hexagonal GeSb₂Te₄ in R-3m, no. 166 by HSE06 → theoretical band gap 0.5 eV
trigonal BaNbO₂N in P3₁, no. 144, start: r²SCAN by GW (G0W0 from r2SCAN) → theoretical band gap 3.1 eV; vs experimental value: BaNbO2N (perovskite, Pm-3m): band gap 1.7 eV
monoclinic CuAu₃Ga₂Al₂Te₈ in P2, no. 3 by HSE06 → theoretical band gap 0.9 eV
rhombohedral YAgMgTe₃ in R3m, no. 160 by r2SCANh → theoretical band gap 2.1 eV
Li2Mg2SiTe in R-3m by HSE06 → theoretical band gap 1.1 eV
tetragonal ZnCN₂ in I-4m2, no. 119 by DD-r2SCANH with spin-orbit coupling → theoretical band gap 5.5 eV; vs experimental value: ZnCN2 (I-42d): band gap 4.32 eV (indirect gap)
ZnGe5As2 in P-4m2 by HSE06 → theoretical band gap 0.1 eV
monoclinic Sr₂Dy₂CuAuTe₃Se₃ in P2₁/m, no. 11 by HSE06 (remark: 4f levels left out) → theoretical band gap 1.2 eV
cubic Mg₂RhSb in F-43m, no. 216 by HSE06 → theoretical band gap 0.0 eV
Cs2In2TeS3 in Cm by HSE06 → theoretical band gap 3.0 eV
InZrS3 in P-3m1 by HSE06 → theoretical band gap 1.6 eV
tetragonal CaLaBC₂ in I4mm, no. 107 by HSE06 → theoretical band gap 0.1 eV
BaLa2MnSe5 in I4/mcm by HSE06 → theoretical band gap 1.7 eV
C17H50Br in P1 by r2SCAN+rVV10 → theoretical band gap 0.0 eV
tetragonal V₃MoN₄ in P-4m2, no. 115 by r2SCAN → theoretical band gap 0.0 eV
trigonal MgBe₂Al₂N₄ in P-3m1, no. 164 by HSE06 → theoretical band gap 4.0 eV
MgP2 in Pna21 by GW (G0W0 from r2SCAN) → theoretical band gap 2.3 eV
triclinic Cs₃(P₂O₂F₁₀)(PF₆) in P-1, no. 2 by HSE06 → theoretical band gap 6.6 eV
type-I clathrate Sn by HSE06 → theoretical band gap 1.3 eV; vs experimental value: Sn (α): band gap 0.0 eV (0 K, direct)
SbTe5 in R-3m by rev-vdW-DF2 → theoretical band gap 0.0 eV
tetragonal Tl₄PdI₆ in P4/mnc, no. 128 by HSE06 → theoretical band gap 1.4 eV
alpha-VO(SO₄) by r2SCAN+U+rVV10 → theoretical band gap 1.8 eV
tetragonal CdIn₂SiP₄ in I-42m, no. 121 by DD-RSH-CAM with spin-orbit coupling → theoretical band gap 2.1 eV
Cu3CoAl2O6 in C2/m by HSE06 → theoretical band gap 2.9 eV